Computed values

ordered ZrBr1.5Cl2.5 (P1, triclinic) by PBE+D3(BJ) → ρ 3.364 g cm⁻³, mean nearest-neighbour (NN) spacing 2.443 angstrom, lattice constant a 6.309 angstrom, cell length b 6.490 angstrom, c-axis lattice parameter 7.620 angstrom, nearest-neighbor distance averaged over Cl atoms 2.434 angstrom
Ga3AlP4 (P3m1), Si substituting for Ga (site 2 of 3), 8.33% Si by r2SCAN (remark: doubtful) → total spin moment per cell 0.336 Bohr magnetons, maximum site-projected spin moment 0.024 Bohr magnetons
Cd3ZnTeSe3 (R3m) by PBE → ρ 5.367 g cm⁻³, mean nearest-neighbour (NN) spacing 2.601 angstrom, lattice constant a 8.738 angstrom, c-axis lattice parameter 10.77 angstrom, average distance between Se and its 4 nearest neighbours 2.654 angstrom, average distance between Te and its 4 nearest neighbours 2.773 angstrom
ordered NiGe0.5Si0.5 (P21/m, monoclinic) by PBE (remark: doubtful: it includes the strain energy of another functional's geometry) → formation energy -0.38 eV per atom
ZrTiSi2 (Pmc21), (010) surface, 10.4 Å film by PBE → work function φ 3.75 eV
Ga2InN3(10-10) slab (P-3m1, trigonal), 5.3 Å film by PBEsol → work function φ 3.71 eV
Ge4S2SeTe (Pm) by r2SCAN+rVV10 → calculated widest gap in the density of states around EF 0.828 eV, calculated energy separation between the highest filled and lowest empty states 0.828 eV
ordered In0.5Al0.5N (P3m1, trigonal), neutral native nitrogen interstitial, 36-atom cell, from the pure elements by PBE → E_f 2.91 eV
Fe4Ni(100) slab (C2/m, monoclinic), 5.7 Å film by MACE-MPA-0 (machine-learned potential) → surface energy 2.67 J/m2
Th2SeS5 (Pm) by r2SCAN+D3(BJ) → calculated VBM–CBM gap 1.87 eV
L12 MnPt3, neutral manganese monovacancy, 32-atom cell, Mn-rich by PBE → E_f 2.17 eV
bcc Nb(001) slab, 8.2 Å film by PBEsol (remark: doubtful) → DOS within ~0.2 eV of EF 0.898 states/eV per atom
cubic BaSnO3 by PBE → calculated VBM–CBM gap 0.00 eV; vs experiment: band gap = 2.99 eV (cubic perovskite, single crystal, 300 K, optical absorption)
RuNiSi2 (Pmn21, orthorhombic) by PBE → bulk modulus B0 194 GPa
R-Nb2O5(110) slab, 7.3 Å film by r2SCAN → surface energy 0.69 J/m2
zinc-blende GaAs (F-43m), (110) surface, 8.2 Å film by MS2 → electron affinity 3.96 eV; vs experiment: electron affinity = 4.07 eV (single crystal, (110) face, photoelectric threshold minus gap)